Calculated properties

Formula & Space group & System & Method & Remark & Result & measured \\
\hline
tetrataenite (NiFe) & - & (001) plane strained biaxially by +1%, remaining dimensions unchanged & DFT (PBE) & without LO-TO splitting & ω$_{max}$(Γ) 276 cm^-1 & - \\
In$_2$B$_2$P$_3$As & Pmm2 & -0.75% (100) biaxial strain & DFT (PBEsol) & - & strain energy E$_s$ 1.211 meV/atom; mean biaxial stress (tension positive) -1.504 GPa & - \\
La$_3$TiAl$_2$O$_9$ & P4/mmm & (001) plane strained biaxially by +3%, remaining dimensions unchanged & PET-OMat-S (machine-learned potential) & - & strain energy E$_s$ 26.00 meV/atom; mean biaxial stress (tension positive) 11.12 GPa & - \\
Pb4SSeTe2 & R3m & +3% biaxial strain in the (0001) plane, other dimensions held & DFT-LDA & - & harmonic mean of the directional hole effective masses 0.117 m_e; strain energy E$_s$ 18.30 meV/atom; mean biaxial stress (tension positive) 3.224 GPa & - \\
Hf3N4 & Fd-3m & - & MACE-MPA-0 (machine-learned potential) & - & compression modulus 200 GPa & Hf3N4 (cubic Th3P4 type, I-43d): bulk modulus = 250 GPa (approximate, preliminary, pressure derivative fixed at 4) \\
Ta$_3$MoO$_8$ & Immm & under 20 GPa pressure & DFT (r2SCAN) & - & magnetic moment per atom 0.18 μB per atom & - \\
Hf$_3$NbO$_8$ & P$\bar{4}$m2 & - & r2SCAN+rVV10 & - & heat of formation -3.59 eV/atom & - \\
BiSbSTe$_2$ & - & 2D sheet & DFT (r2SCAN) & - & frequency of the lowest Γ-point optical mode (negative values denote imaginary frequencies) 36.03 cm^-1 & - \\
hexagonal close-packed osmium & - & +1.5% (0001) biaxial strain & DFT (PBEsol) & - & lattice strain perpendicular to the (0001) planes -0.841 % & - \\
Zr$_2$Ge$_2$SeO & P4mm & - & DFT (PBE) & without LO-TO splitting & ω$_{max}$(Γ) 323 cm^-1 & - \\
CoNiSi$_4$ & R$\bar{3}$m & (0001) plane strained biaxially by +3%, remaining dimensions unchanged & CHGNet 0.3.0 (machine-learned potential) & - & strain energy E$_s$ 21.86 meV/atom; mean biaxial stress (tension positive) 7.625 GPa & - \\
Cs$_2$FeGaS$_4$ & C2 & -3% (001) biaxial strain & WC & - & largest atomic spin magnetic moment 3.505 μB & - \\
Sn$_3$Si$_7$ & R3m & - & DFT (r2SCAN) & - & lattice parameter along the a axis 4.089 Å; c-axis lattice parameter 50.28 Å; volumetric mass density 3.782 g/cm³; ⟨d$_{NN}$⟩ 2.449 Å; smallest first-neighbour distance of tin 2.543 Å; distance from tin to the furthest atom in its first coordination sphere 2.610 Å & - \\
NbW$_3$S$_7$Se & Cm & uniaxial strain ∥ [100]: +2% & vdW-DF2 & - & N(E) within ~0.4 eV of E$_F$ 0.240 states/eV per atom & - \\
InYO$_3$ & P3m1 & - & GW (G0W0 from PBE) & - & computed energy band gap 3.16 eV & InYO3 (P63cm): band gap = 3.8 eV (powder, diffuse reflectance edge) \\
Ni$_2$Ga$_2$N & P4/mmm & lattice fixed to that of Ni$_2$Fe$_2$N & DFT (r2SCAN) & - & N(E) within ~0.2 eV of E$_F$ 0.307 states/eV per atom; largest atomic spin magnetic moment 0.000 μB & - \\